zinc-blende cadmium selenide | PBE+D3(BJ) | volume 28.4 Å³/atom; vs experiment: CdSe (P63mc): volume = 28.05 Å³/atom (diffraction)